| Formula | Symmetry | Case | Functional | Remark | Result | experiment |
|---|---|---|---|---|---|---|
| ordered Sn₀.₂₅Ge₀.₇₅ | P3m1 | neutral Sn vacancy (V_Sn) (site 2 of 2), 32-atom supercell | DFT-LDA | doubtful | density of states within about 0.4 eV of the Fermi level 0.235 states/eV per atom | - |
| fcc scandium | - | (111) slab, d_slab = 8.1 Å | DFT (PBEsol) | - | theoretical band gap 0.0 eV | bulk Sc (P63/mmc): band gap 0 eV (a metal, no gap) |
| plumbous oxide | P4/nmm | atomically thin sheet, 2L | DFT-LDA | - | electron affinity 2.8 eV | - |
| 2H-tungsten(IV) selenide | P6₃/mmc | Cl atom occupying a Se lattice site (Cl_Se), on 1 of 16 sublattice sites | r2SCANh | doubtful: the cell may not be fully relaxed | theoretical widest gap near the Fermi level 0.745 eV; net spin moment of the cell 1 μB; largest spin moment on one atom 0.215 μB | undoped WSe2 (2H, P63/mmc): band gap 1.2 eV |
| SnGe₃Si₈ | P3m1 | neutral Ge-on-Si antisite (Ge_Si) (site 3 of 8), 36-atom simulation cell, with respect to the elemental phases | r2SCAN meta-GGA | doubtful: it includes the strain energy of another functional's geometry | defect formation energy -0.1 eV | - |
| O3-type sodium thiochromite | - | (112̄0) slab, d_slab = 3.5 Å | SevenNet-l3i5 (machine-learned potential) | - | surface energy 0.4 J/m2 | - |
| ordered Ga₀.₅Al₀.₅P₀.₅Sb₀.₅ | P3m1 | - | DFT (PBE) | doubtful | shear modulus (Hill average) 31.35 GPa; Young's modulus (Hill average) 79.33 GPa; elastic constant C11 95.81 GPa; elastic constant C12 39.80 GPa; elastic constant C13 26.02 GPa; elastic constant C33 133.2 GPa | - |
| BaCdAsF | P4/nmm | (100) slab, d_slab = 8.8 Å | rSCAN | - | electron affinity 2.5 eV | - |